| Formula | Space group | System | Theory | Remark | Result | observed |
|---|---|---|---|---|---|---|
| Hg$_4$MgSTe$_4$ | I$\bar{4}$m2 | at 1.5 GPa | HISS+SOC | - | computed min. direct gap 0.683 eV | - |
| Be$_2$Li$_3$NaS$_4$ | Cm | at 8 GPa | LMBJ | - | computed min. direct gap 5.429 eV | - |
| YNaSeTe | I2$_1$2$_1$2$_1$ | ε$_{biax}$ = +1.6% in the (001) plane, all other strains zero | r2SCAN | - | computed min. direct gap 2.762 eV | - |
| Rh3P3I5Cl | P31m | - | HSE06+D3(BJ) | - | computed min. direct gap 0.561 eV | - |
| Ag$_3$ScAs$_2$O$_8$ | C2/m | at 8 GPa | M06-2X | - | computed min. direct gap 6.418 eV | - |
| SeOF2 | Pca21 | at 2 GPa | LDA | - | computed min. direct gap 3.780 eV | - |
| SnO | Fm$\bar{3}$m | - | WC+SOC | doubtful: the gap is so narrow that the bands may be crossed or inverted | computed min. direct gap 0.104 eV | SnO (P4/nmm): smallest direct gap = 2.5 eV |
| Au$_2$RbCsTe$_2$Se$_4$ | C2 | under uniaxial strain of +1% in the [100] direction | HSE06 | - | computed min. direct gap 2.005 eV | - |
| MgGeN$_2$ | R3m | - | LDA | - | computed min. direct gap 0.276 eV | MgGeN2 (Pna21): band gap = 4.28 eV (film, optical transmittance) |
| Bi$_3$SbSe$_2$Te$_4$ | R3m | under uniaxial strain of -1.5% in the [1$\bar{1}$00] direction | HSE06+D3(BJ) | - | computed min. direct gap 0.641 eV; strain energy 1.274 meV/atom; uniaxial stress (tension positive) -0.898 GPa | - |
| Al$_2$PSb | R3m | - | rSCAN | - | computed min. direct gap 0.873 eV | - |
| InPt$_2$Ti$_2$Sb | I$\bar{4}$2d | - | HSE06 | - | computed min. direct gap 1.292 eV | - |
| TiO$_2$-II | - | +3.6% shear deformation between [001] and [100] | mBEEF | - | computed min. direct gap 3.109 eV | unstrained TiO2 (anatase, I41/amd): smallest direct gap = 3.5 eV |
| NaGeCl3 | R3c | +0.75% biaxial strain in the (0001) plane | GAM | - | computed min. direct gap 3.791 eV | - |
| Au2HgCl3I | P1 | - | HSE06 | - | computed min. direct gap 2.458 eV | - |
| Zn$_2$MgO$_3$ | P3m1 | - | r²SCAN0 | - | computed min. direct gap 3.997 eV | Zn2MgO3 (alloy, P63mc): band gap = 3.99 eV (film, optical transmission) |